Calculated properties

As measured, CSi (24-layer polytype, R3m) has a volume of 10.37 Å³/atom (diffraction). MACE-MPA-0 (machine-learned potential) predicts that CSi (space group Imm2, No. 44) has a cell volume per atom of 11.4 Å^3/atom.
PBE predicts that N3Nb2Ta (space group Immm, No. 71) (at 4 GPa) has a cell volume per atom of 10.7 Å^3/atom.
Measurements on unstrained Li8O6Pb (R-3) find a volume of 9.24 Å³/atom (diffraction). WC predicts that Li8O6Pb (space group R-3, No. 148) (+1.6% uniaxial strain along [0001]) has a cell volume per atom of 9.6 Å^3/atom.
PET-OMat-S+D3(BJ) (machine-learned potential) gives Li2O6SbTa (space group R3, No. 146) a cell volume per atom of 10.5 Å^3/atom.
PET-MAD-S 1.6 (machine-learned potential) gives HfN3NbZr (space group I4mm, No. 107) a cell volume per atom of 11.6 Å^3/atom.
GFN1-xTB (tight binding) gives ordered Si0.5Ge0.5 (space group P3m1, No. 156) (at 1 GPa) a cell volume per atom of 22.8 Å^3/atom.
MACE-MPA-0 (machine-learned potential) gives ordered Cd0.5Zn0.5MnS2 (space group Pm, No. 6) (remark: not the ground state) a cell volume per atom of 22.6 Å^3/atom.
In experiments on O2Ti (P42/mnm), the volume is 10.39 Å³/atom (300 K, diffraction). MACE-MPA-0 (machine-learned potential) gives alpha-PbO2-type O2Ti a cell volume per atom of 10.6 Å^3/atom.
PBEsol predicts that Co2ZrSi2 (space group I4/mmm) (-1.5% biaxial strain in the (001) plane) has a cell volume per atom of 12.9 Å^3/atom.
GFN1-xTB (tight binding) predicts that ordered AlP0.25As0.5Sb0.25 (space group R3m, No. 160) has a cell volume per atom of 22.4 Å^3/atom.
PBE predicts that GeSi7TaW3 (space group Cm, No. 8) has a cell volume per atom of 14.1 Å^3/atom.
MACE-MPA-0 (machine-learned potential) predicts that Ga2PAs (space group Cm) has a cell volume per atom of 22.2 Å^3/atom.
PET-OMat-S (machine-learned potential) gives MoRu (space group P4/mmm, No. 123) a cell volume per atom of 14.8 Å^3/atom.
PET-OMAD-S (machine-learned potential) gives AlCl6Cs2Cu (space group P-3m1, No. 164) a cell volume per atom of 26.1 Å^3/atom.
PET-MAD-S 1.6 (machine-learned potential) predicts that PbGe4Se2Te3 (space group Cm) has a cell volume per atom of 27.9 Å^3/atom.
PBE gives FeLiPb4 (space group I4/mcm, No. 140) a cell volume per atom of 24.6 Å^3/atom.
PET-OMat-S (machine-learned potential) gives Ag2Cu3NiSn2 (space group Pm, No. 6) a cell volume per atom of 15.8 Å^3/atom.
vdW-DF-cx predicts that HfMoN4Ti2 (space group P3m1, No. 156) has a cell volume per atom of 10.1 Å^3/atom.
r²SCAN gives Al4Ba (space group I4/mmm, No. 139) (+1.5% uniaxial strain along [001]) a cell volume per atom of 23.7 Å^3/atom.
PET-OMat-S (machine-learned potential) gives Fe2GdSi2 (space group I4/mmm, No. 139) a cell volume per atom of 15.2 Å^3/atom.
PBEsol predicts that CGeHfSn (space group P3m1, No. 156) has a cell volume per atom of 20.1 Å^3/atom.
PBE gives KScPBr (space group R3m) a cell volume per atom of 27.2 Å^3/atom.
PET-MAD-S 1.6 (machine-learned potential) gives LaPd2Sb2 (space group P4/nmm) a cell volume per atom of 22.9 Å^3/atom.
PBE gives NiRu3Si4 (space group R3, No. 146) a cell volume per atom of 12.8 Å^3/atom.